Computed values

Formula; Space group; Case; Method; Remark; Calculated minimum direct band gap [eV]; expt.
silver gold iodide Ag3AuI4; P3m1, #156; ε_biax = -1.5% in the (0001) plane; PBE0@PBE; -; 2.504; -
Zn2SeTe; R3m, #160; under uniaxial strain of +3% in the [0001] direction; DFT-PBEsol; -; 0.362; unstrained ZnSe0.5Te0.5 (alloy, F-43m): band gap 2.12 eV
GeSi2O6; C222, #21; ε_biax = +1.2% in the (100) plane; HSE06@PBE; -; 6.604; -
Cd2SSe; P3m1, #156; under uniaxial strain of +0.75% in the [0001] direction; DFT-PBEsol; -; 0.638; -
CuPt-ordered InGaAs2; R3m; -; r2SCANh; -; 0.307; Ga0.5In0.5As (alloy, F-43m): band gap 0.72 eV (polycrystal, 300 K, direct, n = 5e16 to 2.5e18 cm-3, photoconductivity)
barium lead titanium oxide Ba2PbTiO6; Fm-3m, #225; -; PBE0; -; 3.720; -
indium aluminum arsenide InAl2As3; P3m1, #156; -; DFT-HSE06; -; 1.597; -
Bi2O2BrI; P4mm, #99; -; PBE+D3(BJ); -; 2.007; -
disilicon dinitride oxide (Si2N2O); Cmc2_1, #36; ε_biax = -2% in the (001) plane; HSE06@PBE; -; 7.002; -
magnesium zinc oxide MgZnO2; C2/m, #12; ε_biax = -1.5% in the (001) plane; DFT-PBE; -; 2.554; MgZnO2 (alloy, P63mc): band gap 4.5 eV (film)
LiCa2LuTi4O12; I4/mmm, #139; under 4 GPa pressure; B3LYP; -; 3.871; -
indium gallium oxide InGaO3; P6_3/mmc, #194; ε_biax = -0.8% in the (0001) plane; PBE0@PBE; -; 3.831; unstrained InGaO3 (β-Ga2O3 type, C2/m): band gap 3.3 eV (approximate)
rhombohedral perovskite lanthanum gallate; -; initial space group R3c; DFT-PBEsol; -; 3.436; LaGaO3 (Pnma): band gap 4.4 eV
Cs2Sn2Cl3I3; P-4m2; -; DFT-PBEsol; -; 0.225; -
Ti2SiGeO8; Imm2, #44; -; DFT-HSE06; -; 3.210; -
hafnium zirconium titanium selenide HfZr2TiSe8; P2/m, #10; -; r2SCAN+D3(BJ); -; 0.426; -
Sn4GeSiO8; P3m1, #156; -; HSE06@PBE; -; 2.210; -
Ga2PSb; P-4m2; P-4m2 order with 17% unlike pairs; DFT-PBEsol; doubtful: the gap is so narrow that the bands may be crossed or inverted; 0.103; -
In2GaAlP4; R3m; on the lattice of In2GaAlAs4; DFT-r2SCAN; -; 0.827; -
Al3PAsSb; Imm2, #44; -; DFT-PBE; -; 1.152; -
HfPtS2Se2; -; free-standing 2D crystal, +0.8% in-plane biaxial strain; WC; -; 1.000; -
Li2CdSnS4; Pmn21; +2.4% biaxial strain in the (001) plane; PBE0@PBE; -; 3.516; unstrained Li2CdSnS4 (Pmn21): optical gap 3.26 eV (diffuse-reflectance spectroscopy)
lanthanum yttrium oxide (LaYO3); P3m1, #156; under 5 GPa pressure; GW (G0W0@PBE); -; 6.057; -
barium zirconium titanium oxide Ba2ZrTiO6; Fm-3m, #225; -; DFT-HSE06; -; 3.746; -
CdMg3S3Se; P3m1, #156; -; PBE0@PBE; -; 3.850; -
GeSiN2O; Cm; -1% biaxial strain in the (001) plane; HSE06@PBE; -; 5.285; -
P; -; sheet; PBE+D3; -; 0.892; -
barium hafnium zirconium oxide Ba2HfZrO6; P4/mmm, #123; under uniaxial strain of +1.5% in the [001] direction; HSE06@PBE; -; 5.361; -
chalcopyrite CuGaSe2; I-42d; -1% uniaxial strain along [001]; DFT-HSE06; -; 1.359; unstrained CuGaSe2 (I-42d): band gap 1.68 eV (bulk)
cubic cesium cadmium chloride; Pm-3m, #221; ε_biax = +1% in the (001) plane; PBE0@PBE; -; 4.438; unstrained CsCdCl3 (P63/mmc): optical gap 4.75 eV (optical absorption)
Zn2SnGeO6; R3; -; HSE06@PBE; -; 3.253; -
Sb2Te3; -; sheet, -1% biaxial strain in its plane; HSE06@PBE; -; 1.268; -